DFT results

DFT (LDA) predicts that Al2SnSi3O11 (P1) (remark: doubtful: it includes the strain energy of another functional's geometry) has a ΔH$_f$ of -2.82 eV atom⁻¹.
r²SCAN+D3(BJ) gives WV2Se4Te2 (P3m1) (spins ferromagnetic) (remark: doubtful: it includes the strain energy of another functional's geometry) a ΔH$_f$ of -0.57 eV atom⁻¹.
DFT (r2SCAN) predicts that TiW$_2$Mo$_4$Al (R3m) (-1% uniaxial strain along [0001]) has a cell length a of 4.478 Å, a unit-cell parameter c of 42.97 Å, a density of 11.04 g/cc, a mean NN distance of 2.669 Å, a smallest first-neighbour distance of molybdenum of 2.635 Å and a longest Mo bond length in the first coordination shell of 3.190 Å.
hybrid DFT (HSE06) predicts that Co$_4$Ni$_4$N (I4/mmm) (+1.2% uniaxial strain along [001]) (remark: doubtful) has an average volume per atom of 11.1 Å³ per atom.
DFT (r2SCAN) predicts that CoPd$_7$ (Fm-3m) (remark: without LO-TO splitting) has a maximum zone-center phonon frequency (no LO-TO splitting) of 239 cm-1.
DD-r²SCANH gives HgMoO$_4$ (P2/c) a theoretical energy gap of 3.11 eV.
hybrid DFT (HSE06) predicts that Mg$_3$BN$_3$ (P4/mmm) has a strong-absorption edge at α = 10 × 10⁴ cm⁻¹ of 4.630 eV, a spectral reflectance at 589 nm of 12.52 %, a real refractive index (589 nm) of 2.094, a k at 589 nm of 0.038, a real refractive index (193 nm) of 2.271 and a k at 193 nm of 0.488.
DFT (r2SCAN) gives Nb$_2$VMn$_3$ (P6$_3$/mmc) (spins parallel) a mean density of states in a window of roughly ±0.4 eV centred on E$_F$ of 0.875 states/eV per atom and a spin polarisation near the Fermi level of 24.58 %.
DFT (r2SCAN) gives LiScSe2 (P3m1) an average volume per atom of 22.6 Å³ per atom.
hybrid DFT (HSE06) predicts that K2TeCl4Br2 (I4/mmm) has a ΔH$_f$ of -1.23 eV atom⁻¹.
LAK gives Mo$_3$Sn (Pm-3n) (on the lattice of Cr3Sn) a mean density of states in a window of roughly ±0.2 eV centred on E$_F$ of 0.379 states/eV per atom.
AM05 predicts that rhombohedral AgSbTe$_2$ has an average volume per atom of 27.2 Å³ per atom. In experiments on AgSbTe2 (P4/mmm), the volume is 27.91 Å³/atom (293 K, diffraction).